- C5H7N3O3 (P21/c), at 2 GPa: r2SCAN+D3(BJ) length of lattice vector c 10.82 Å, crystallographic density D$_x$ 1.765 g cm⁻³, average distance from each atom to its closest neighbor 1.177 Å, distance from hydrogen to the closest atom in its first coordination shell 1.079 Å, d$_{max}$ from H to its first coordination shell 1.088 Å, volume change -9.613 %
- C$_{28}$H$_{18}$N$_2$O$_2$ (P2$_1$/c): PBEsol+D3(BJ) calculated E$_g$ (direct) 0.505 eV; vs observed: C28H18N2O2 (P21/c): optical gap 1.7 eV (film, UV-vis absorption edge)